{"compound": "Y₂Rh₃Al", "space_group": "R3̄m, #166", "method": "r²SCAN", "volume [Å³ per atom]": 17.8}
{"compound": "K₃Ta₂O₇", "space_group": "I4/mmm, #139", "method": "r²SCAN", "volume [Å³ per atom]": 14.5}
{"compound": "Sr3Pd2P3", "space_group": "Cmcm", "method": "r²SCAN", "volume [Å³ per atom]": 22.7}
{"compound": "Tm2Au2In", "space_group": "P4/mbm", "method": "r²SCAN", "volume [Å³ per atom]": 22.3}
{"compound": "NiOsF6", "space_group": "R-3", "method": "r²SCAN", "volume [Å³ per atom]": 12.2}
{"compound": "body-centered tetragonal In", "method": "PBEsol", "volume [Å³ per atom]": 25.6, "measured": "volume = 25.49 Å³/atom (diffraction)"}
{"compound": "Sr₃WN₃", "space_group": "P6₃/m, #176", "method": "r²SCAN", "volume [Å³ per atom]": 20.8}
{"compound": "Sc₃HfO₄", "space_group": "Cmmm, #65", "method": "r²SCAN", "volume [Å³ per atom]": 11.1}
{"compound": "CaGa₂P₂", "space_group": "P6₃/mmc, #194", "method": "HSE06", "volume [Å³ per atom]": 21.1}
{"compound": "ZrIn₃", "space_group": "I4/mmm, #139", "method": "r²SCAN", "volume [Å³ per atom]": 22.4}
{"compound": "Sr₃Ni₂O₅", "space_group": "Immm, #71", "method": "r2SCAN+U", "volume [Å³ per atom]": 13.6}
{"compound": "GaNb₄Se₈", "space_group": "F4̄3m, #216", "method": "r²SCAN", "volume [Å³ per atom]": 22.2, "measured": "volume = 21.76 Å³/atom (diffraction)"}
{"compound": "Pd₂₀Te₇", "space_group": "R3̄, #148", "method": "r²SCAN", "volume [Å³ per atom]": 17.2}
{"compound": "LaNiHg", "space_group": "Cmcm", "method": "r²SCAN", "volume [Å³ per atom]": 22.7}
{"compound": "stannite Ag₂CdGeSe₄", "method": "r2SCAN+rVV10", "volume [Å³ per atom]": 26.0}
{"compound": "Li₂CdTiO₄", "space_group": "Pmn2₁, #31", "method": "HSE06", "volume [Å³ per atom]": 12.1}
{"compound": "ikunolite (Bi₄S₃)", "method": "r2SCAN+D4", "volume [Å³ per atom]": 28.9, "measured": "volume = 27.83 Å³/atom (diffraction)"}
{"compound": "La₅AsS₄", "space_group": "I4/mmm, #139", "method": "r²SCAN", "volume [Å³ per atom]": 26.4}
{"compound": "NdCd₆", "space_group": "P4/mmm, #123", "method": "r²SCAN", "volume [Å³ per atom]": 24.6}
{"compound": "In₃PTe₃", "space_group": "R3m, #160", "system": "NM calculation", "method": "r²SCAN", "volume [Å³ per atom]": 33.6}
{"compound": "BaPtIn₃", "space_group": "I4mm, #107", "method": "r²SCAN", "volume [Å³ per atom]": 26.9}
{"compound": "Y₃MnO₇", "space_group": "C222₁, #20", "method": "r²SCAN", "volume [Å³ per atom]": 12.6}
{"compound": "AgCuHgSnTe₄", "space_group": "I4̄, #82", "method": "r²SCAN", "volume [Å³ per atom]": 32.1}
{"compound": "Ag₂SiS₃", "space_group": "Cc, #9", "method": "r²SCAN", "volume [Å³ per atom]": 21.2}
{"compound": "BaH₂", "space_group": "Pnma, #62", "method": "optB86b-vdW", "volume [Å³ per atom]": 18.0, "measured": "volume = 18.54 Å³/atom (diffraction)"}
{"compound": "MgRhBi", "space_group": "F4̄3m, #216", "method": "r2SCAN+rVV10", "volume [Å³ per atom]": 21.1}
{"compound": "SrRuSi₂", "space_group": "Cmcm, #63", "method": "r²SCAN", "volume [Å³ per atom]": 19.6}
{"compound": "CuWO₃F₂", "space_group": "P2₁/m, #11", "method": "r2SCAN+U", "volume [Å³ per atom]": 12.7}
{"compound": "Sr2Ru3O10", "space_group": "C2", "method": "r²SCAN", "volume [Å³ per atom]": 13.3}
{"compound": "Mg₄CuIn", "space_group": "C2/c, #15", "method": "r²SCAN", "volume [Å³ per atom]": 20.7}
{"compound": "Nb₃C₂", "space_group": "Fddd, #70", "method": "r²SCAN", "volume [Å³ per atom]": 13.1}
{"compound": "Mg₃CdS₄", "space_group": "P4̄3m, #215", "method": "r2SCAN+rVV10", "volume [Å³ per atom]": 23.0}